CsRbPtH2 (space group R3m)
functional: DFT-LDA
mean electron effective mass: 0.66 electron masses

MgHgGe2As4 (space group I-4), +2.4% uniaxial strain along [001], other dimensions held
functional: HSE06 hybrid DFT
calculated smallest direct gap: 0.532 eV
energy relative to the unstrained cell: 3.635 meV/atom
uniaxial stress, positive in tension: 1.924 GPa

ZnCdHg2S4 (space group I-4)
functional: CAM-B3LYP
calculated band gap: 3.91 eV

Mg3Ir2RhGa3 (space group P-62m)
functional: PET-OMAD-S (machine-learned potential)
lowest optical phonon at the zone centre (negative if imaginary): 82.27 cm⁻¹

2H-tantalum(IV) sulfide (space group P63/mmc), ε_[1-100] = +1.5%, uniaxial
functional: HSE06+D3(BJ)
volume: 18.1 Å³ per atom
measured: unstrained TaS2 (P63/mmc): volume 19.18 Å³/atom (diffraction)

ordered Ba0.6Sr0.2Ca0.2O (space group Cm)
functional: HSE06 hybrid DFT
formation energy: -2.62 eV per atom

Al3P2Sb (space group I-4m2), ε_[001] = +2%, uniaxial
functional: SCAN0
calculated smallest direct gap: 2.717 eV

La4N2S3 (space group C2/c)
functional: PET-OMAD-S (machine-learned potential)
remark: without LO-TO splitting
highest zone-center phonon frequency: 483 cm⁻¹

PbP2O6 (space group C2/m)
functional: DFT (PBEsol)
lowest optical phonon at the zone centre (negative if imaginary): -488.6 cm⁻¹
mean electronic relative permittivity: 3.358
long-wavelength refractive index (mean over directions): 1.832
measured: PbP2O6 (amorphous): refractive index 1.772 (at 546.06 nm, melt-quenched glass)

V4ZnAlC2 (space group P-6m2)
functional: PET-OMat-S (machine-learned potential)
bulk modulus: 155 GPa

TlCdRhCl6 (space group P312), +1% (10-10) biaxial strain
functional: HSE06 hybrid DFT
remark: without LO-TO splitting
highest zone-center phonon frequency: 316 cm⁻¹

Al3PBi2 (space group P3m1)
functional: TASK
calculated smallest direct gap: 0.376 eV

Si3Ge2Sn (space group I-4m2)
functional: GFN1-xTB (tight binding)
remark: without LO-TO splitting
highest zone-center phonon frequency: 418 cm⁻¹

FeRh3Al2 (space group P4/mmm)
functional: HSE06 hybrid DFT
lowest optical phonon at the zone centre (negative if imaginary): 116.5 cm⁻¹

Sr2PdPt (space group R3m)
functional: HSE12
bulk modulus: 25 GPa

K2GeClBr3 (space group Immm), using the Rb2GeClBr3 cell parameters
functional: r2SCAN meta-GGA
remark: without LO-TO splitting
highest zone-center phonon frequency: 121 cm⁻¹

KSnFI2 (space group P21/m), +3% biaxial strain parallel to (001), zero out-of-plane strain
functional: HSE06+D3(BJ)
calculated smallest direct gap: 3.178 eV
energy relative to the unstrained cell: 6.741 meV/atom
mean in-plane stress, positive in tension: 1.085 GPa

YScCSe (space group P-6m2)
functional: r2SCAN meta-GGA
volume: 18.3 Å³ per atom

L12 FePt3 (space group Pm-3m), +3% uniaxial strain along [110], other dimensions held
functional: DFT (PBEsol)
remark: not the ground state
density of states within about 0.2 eV of the Fermi level: 1.154 states/eV per atom
mean Fermi velocity: 3.032 10⁵ m/s
spin polarisation near the Fermi level: -41.68 %
largest spin moment on one atom: 3.314 μB
energy relative to the unstrained cell: 14.49 meV/atom
uniaxial stress, positive in tension: 10.18 GPa
measured: unstrained FePt3 (Cu3Au type, Pm-3m): ordered moment 3.3 μB (for Fe, 0 K, saturation moment)

NaSrCaInBr6 (space group R3)
functional: HSE03+SOC
volume: 35.7 Å³ per atom

Ag4CuAu3Bi4 (space group I-42m), using the Ag4CuAu3Sb4 cell parameters
functional: r2SCAN meta-GGA
density of states within about 0.4 eV of the Fermi level: 0.294 states/eV per atom

Sn3Ge4C (space group P3m1), ε_[0001] = +1%, uniaxial
functional: r2SCAN meta-GGA
volume: 24.2 Å³ per atom

BeZnTeS (space group Cm)
functional: r2SCAN meta-GGA
remark: doubtful
mean electron effective mass: 0.38 electron masses

Ca2TaNO3 (space group Cmcm), using the Sr2TaNO3 cell parameters
functional: r2SCAN meta-GGA
remark: without LO-TO splitting
highest zone-center phonon frequency: 1002 cm⁻¹